With PBEsol, we obtain for LiPtAl2 (Fm-3m) a volume of 13.8 Å^3/atom. In the lab, LiPtAl2 (Fm-3m) shows a volume of 13.44 Å³/atom (diffraction).

Calculations on InBN$_2$ (P$\bar{4}$m2) ((001) in-plane biaxial strain of -1%) with PBE+D3 yield a volume of 9.9 Å^3/atom.